| Compound | Symmetry | System | measured | Functional | Remark | Result |
|---|---|---|---|---|---|---|
| tetragonal TaNbC2 | No. 123 | (110) slab, d_slab = 8.9 Å | - | PBE | doubtful: it includes the strain energy of another functional's geometry | surface energy σ 1.5 J m⁻² |
| fluorite CdF2 | Fm-3m | (111) surface, 6.2 Å film | - | PBEsol | - | surface energy σ 0.4 J m⁻² |
| C14 zirconium dialuminide | - | neutral aluminum vacancy (site 1 of 2), supercell size: 36 atoms | - | PBEsol | - | DOS within ~0.4 eV of EF 0.527 states/eV per atom |
| cubic VPtSi | No. 216 | (110) slab, d_slab = 4.1 Å | - | LDA | - | largest atomic spin magnetic moment 1.058 Bohr magnetons |
| 1T-platinum diselenide | No. 164 | - | a = 3.728, c = 5.081 Å (1T), density 9.53 g/cm³ | PBE+D3(BJ) | - | a-axis lattice constant 3.771 angstrom; c 4.806 angstrom; crystal density 9.902 g/cm^3; avg. NN distance rNN 2.527 angstrom; average interlayer spacing 4.806 angstrom |
| tetragonal Ba2FeNbO6 (barium iron niobate) | No. 123 | lanthanum substituting for barium, dopant: La, 25% | - | r2SCAN+rVV10 | not the ground state | DOS within ~0.4 eV of EF 0.184 states/eV per atom; spin polarisation in the vicinity of the Fermi level -61.31 %; total magnetic moment per cell 8.857 Bohr magnetons; largest atomic spin magnetic moment 3.884 Bohr magnetons |
| orthorhombic RuMnO4 | No. 65 | - | - | PBEsol | doubtful | DOS within ~0.2 eV of EF 0.482 states/eV per atom; spin polarisation in the vicinity of the Fermi level 14.96 %; largest atomic spin magnetic moment 2.502 Bohr magnetons |
| orthorhombic W3GeSi5 | No. 42 | (010) slab, d_slab = 6.9 Å | - | PET-OMat-S (machine-learned potential) | - | surface energy σ 2.1 J m⁻² |